Calculated properties

With r²SCAN, we obtain for scandium trialuminide (Al$_3$Sc) (Pm$\bar{3}$m) a K$_0$ of 94 GPa. Experiment gives Al3Sc (Pm-3m) a bulk modulus of 91.5 GPa (L12 ordered cubic, 298 K).